DFT results

At the PET-OMAD-S (machine-learned potential) level, NaPt4Sb2 [R-3m] (remark: without LO-TO splitting) shows a highest-frequency Γ mode without LO–TO splitting of 203 1/cm.

According to SevenNet-l3i5 (machine-learned potential), TiNbMo2 [P2/m] (remark: without LO-TO splitting) has a highest-frequency Γ mode without LO–TO splitting of 250 1/cm.

According to bond-order (force field), CdZnTe2 [P3m1] (at 1.5 GPa) (remark: without LO-TO splitting) has a highest-frequency Γ mode without LO–TO splitting of 234 1/cm.

At the DFT (PBEsol) level, SrCaTi2O6 [I-42m] (+3% shear strain between [100] and [001]) (remark: without LO-TO splitting) shows a highest-frequency Γ mode without LO–TO splitting of 817 1/cm.

According to DFT (PBEsol), HfWN2 [P-6m2] (remark: without LO-TO splitting) has a highest-frequency Γ mode without LO–TO splitting of 617 1/cm.

According to DFT (PBE), Mg₃Sb₂P₄ [#215] (remark: without LO-TO splitting) has a highest-frequency Γ mode without LO–TO splitting of 316 1/cm.

At the PBE+D3(BJ) level, TiPtS4 [P2/m] (remark: without LO-TO splitting) shows a highest-frequency Γ mode without LO–TO splitting of 342 1/cm.

According to optB88-vdW, tetragonal ZrO₂ (remark: without LO-TO splitting) has a highest-frequency Γ mode without LO–TO splitting of 632 1/cm. Experimentally, ZrO2 (P42/nmc) has a highest zone-centre phonon of 648 cm⁻¹ (tetragonal, powder, Raman spectroscopy).

According to DFT (PBEsol), KLaRu₂O₆ [#38] (remark: without LO-TO splitting) has a highest-frequency Γ mode without LO–TO splitting of 786 1/cm.

According to RPBE+D4, zinc-blende GaAs [F-43m] (remark: without LO-TO splitting) has a highest-frequency Γ mode without LO–TO splitting of 273 1/cm. In the lab, it shows a highest zone-centre phonon of 267.5 cm⁻¹ (zone-centre TO phonon).

According to PET-OMat-S (machine-learned potential), WNb₃ [#123] (under biaxial strain of -0.8% in the (100) plane) (remark: without LO-TO splitting) has a highest-frequency Γ mode without LO–TO splitting of 239 1/cm.

According to MACE-MPA-0 (machine-learned potential), ordered Sn₀.₂₅Si₀.₇₅O₂ [#42] (remark: without LO-TO splitting) has a highest-frequency Γ mode without LO–TO splitting of 1154 1/cm.

According to SevenNet-0+D3(BJ) (machine-learned potential), ZrGeO₄ [#31] (remark: without LO-TO splitting) has a highest-frequency Γ mode without LO–TO splitting of 788 1/cm. Measurements on ZrGeO4 (I41/a) find a highest zone-centre phonon of 802 cm⁻¹ (powder, Raman spectroscopy).

At the DFT (PBE) level, ordered AlP₀.₅As₀.₅ [#160] (external pressure of 1.5 GPa) (remark: without LO-TO splitting) shows a highest-frequency Γ mode without LO–TO splitting of 418 1/cm.

At the MACE-MPA-0 (machine-learned potential) level, ordered In₀.₅Al₀.₅P [#115] (uniaxial [001] strain of -3%, laterally clamped) (remark: without LO-TO splitting) shows a highest-frequency Γ mode without LO–TO splitting of 415 1/cm.

According to r2SCAN meta-GGA, Sr2PbZrO6 [Fm-3m] (at 2.5 GPa) (remark: without LO-TO splitting) has a highest-frequency Γ mode without LO–TO splitting of 829 1/cm.

At the PET-MAD-S 1.6 (machine-learned potential) level, a nanosheet of TaMoSe₄ (εyy = +3%, other strain components zero, y in-plane and ⊥ shortest lattice vector) (remark: without LO-TO splitting) shows a highest-frequency Γ mode without LO–TO splitting of 310 1/cm.

According to PET-OMat-S (machine-learned potential), Y₃C₂Br [#164] (under biaxial strain of +1.5% in the (0001) plane) (remark: without LO-TO splitting) has a highest-frequency Γ mode without LO–TO splitting of 503 1/cm.

According to DFT (PBE), ordered KTa₀.₅Nb₀.₅O₃ [#123] (remark: without LO-TO splitting) has a highest-frequency Γ mode without LO–TO splitting of 786 1/cm.

According to DFT (PBE), InSbPAs [#25] (remark: doubtful: it relaxed to a cell whose proportions differ from the given one's by over 8%; without LO-TO splitting) has a highest-frequency Γ mode without LO–TO splitting of 238 1/cm.

According to DFT (PBE), hcp Nb [#194] (remark: without LO-TO splitting) has a highest-frequency Γ mode without LO–TO splitting of 238 1/cm.

According to PET-OMAD-S (machine-learned potential), Bi₂O₂Se [#139] (remark: without LO-TO splitting) has a highest-frequency Γ mode without LO–TO splitting of 410 1/cm.

At the DFT (PBE) level, Ga2AlSb3 [Imm2] (at 6 GPa) (remark: without LO-TO splitting) shows a highest-frequency Γ mode without LO–TO splitting of 342 1/cm.

At the DFT (PBEsol) level, kappa-Fe₃AlC (remark: without LO-TO splitting) shows a highest-frequency Γ mode without LO–TO splitting of 714 1/cm.

At the PBE+D3(BJ) level, ordered In₀.₅Al₀.₅As₀.₅Sb₀.₅ [#25] ([001] axis strained uniaxially by +3.6%) (remark: without LO-TO splitting) shows a highest-frequency Γ mode without LO–TO splitting of 330 1/cm.

At the DFT-LDA level, YIn₂N₃ [#164] (remark: without LO-TO splitting) shows a highest-frequency Γ mode without LO–TO splitting of 577 1/cm.

According to DFT (PBEsol), Zr₂HfCN₂ [#139] (remark: without LO-TO splitting) has a highest-frequency Γ mode without LO–TO splitting of 569 1/cm.

According to DFT (PBE), ordered Zr₀.₅Hf₀.₅O₂ [#115] (under biaxial strain of -1% in the (001) plane) (remark: without LO-TO splitting) has a highest-frequency Γ mode without LO–TO splitting of 657 1/cm.

At the DFT (PBE) level, Ti [P6/mmm] (-1.6% biaxial strain in the (11-20) plane) (remark: without LO-TO splitting) shows a highest-frequency Γ mode without LO–TO splitting of 221 1/cm.

According to SevenNet-0 (machine-learned potential), BaPdCdCu [#216] (remark: without LO-TO splitting) has a highest-frequency Γ mode without LO–TO splitting of 119 1/cm.

At the MACE-MPA-0 (machine-learned potential) level, Mn2AlTaO6 [Fm-3m] (remark: not the ground state; without LO-TO splitting) shows a highest-frequency Γ mode without LO–TO splitting of 882 1/cm.

At the GFN1-xTB (tight binding) level, a sheet of WMoS4 (+1.6% uniaxial strain along a shortest lattice vector) (remark: without LO-TO splitting) shows a highest-frequency Γ mode without LO–TO splitting of 429 1/cm.